Computed values

We ran PBE on BaPbNb₂O₆ in P4mm (+2% biaxial strain in the (001) plane) and found that its near-Fermi-level density of states (DOS, window half-width ≈ 0.2 eV) is 0.299 states/eV per atom.
When RuSi₂ in Fm-3m (on the lattice of CoSi2) is calculated with PBE, the near-Fermi-level density of states (DOS, window half-width ≈ 0.2 eV) is 0.605 states/eV per atom, the second-order elastic constant C11 is 316.3 GPa, the second-order elastic constant C12 is 357.4 GPa and the second-order elastic constant C44 is -40.38 GPa.
When ZrVS₄ in P-6m2 (+1% biaxial strain in the (0001) plane) is calculated with PBE+D3(BJ), the near-Fermi-level density of states (DOS, window half-width ≈ 0.2 eV) is 0.351 states/eV per atom, the spin polarisation near the Fermi level is -50.97 %, the largest on-site spin moment is 0.741 μ_B, the E(ε) − E(0) is 2.299 meV per atom and the half-trace of the in-plane stress tensor (compression negative) is 1.897 GPa.
We ran PBE on CaAgO2 in Cmme (+2.4% uniaxial strain along [001]) and found that its near-Fermi-level density of states (DOS, window half-width ≈ 0.2 eV) is 0.185 states/eV per atom.
We ran r2SCAN on Ta₂CrV₂N₅ in P3m1 (+1% uniaxial strain along [0001]) and found that its near-Fermi-level density of states (DOS, window half-width ≈ 0.2 eV) is 0.237 states/eV per atom.
We ran WC on L12 PtCu₃ and found that its near-Fermi-level density of states (DOS, window half-width ≈ 0.2 eV) is 0.470 states/eV per atom and its average vF is 5.113 10⁵ m/s.
When LaCrGe₃ in P6₃/mmc (+3% uniaxial strain along [11-20]) is calculated with r2SCAN, the near-Fermi-level density of states (DOS, window half-width ≈ 0.2 eV) is 0.424 states/eV per atom, the spin polarisation near the Fermi level is 37.47 % and the largest on-site spin moment is 2.410 μ_B. In the lab, unstrained LaCrGe3 (hexagonal perovskite, P63/mmc) shows an ordered moment of 1.4 μB (for Cr, 5 K, neutron powder diffraction).
When Cu₄InBi in P-6m2 is calculated with SCAN, the near-Fermi-level density of states (DOS, window half-width ≈ 0.2 eV) is 0.302 states/eV per atom.
When V3Ni in Pm-3n is calculated with PBEsol, the near-Fermi-level density of states (DOS, window half-width ≈ 0.2 eV) is 1.393 states/eV per atom.
We ran SCAN on HfWSi4 in Amm2 and found that its near-Fermi-level density of states (DOS, window half-width ≈ 0.2 eV) is 0.409 states/eV per atom.
When Ti3VSi2Ge2 in Pmmm (-1.6% biaxial strain in the (001) plane) is calculated with r2SCAN (remark: doubtful: the average over energy may be far from the value at the Fermi level itself, and can even change the other way), the near-Fermi-level density of states (DOS, window half-width ≈ 0.2 eV) is 0.578 states/eV per atom.
We ran r2SCAN on iron monoboride in Pnma and found that its near-Fermi-level density of states (DOS, window half-width ≈ 0.2 eV) is 0.604 states/eV per atom, its spin polarisation near the Fermi level is -32.26 % and its largest on-site spin moment is 1.891 μ_B. When it is measured, the ordered moment is 1.1 μB (for Fe, 4 K, magnetisation).